First-principles data

[PBEsol] rhombohedral Ag3CuS2 (space group R-3m) (remark: without LO-TO splitting): maximum zone-center phonon frequency (no LO-TO splitting) = 440 cm-1
[r²SCAN] monoclinic AgIn2NiBiSb (space group C2), under 8 GPa: cell parameter a = 5.473 angstrom, length of lattice vector b = 9.557 angstrom, lattice parameter c = 5.317 angstrom, ρ = 10.01 g cm⁻³, average distance from each atom to its closest neighbor = 2.789 angstrom, d_min(In–first shell) = 2.828 angstrom
[HSE06] chalcopyrite CuInS2 (space group I-42d), under 1.5 GPa: theoretical energy band gap = 1.28 eV; vs observed: CuInS2 (I-42d) at ambient pressure: band gap 1.5 eV (optical absorption and thermoreflectance)
[HSE06] orthorhombic InB3P2As2 (space group Amm2): Debye temperature from elastic constants = 510.9 K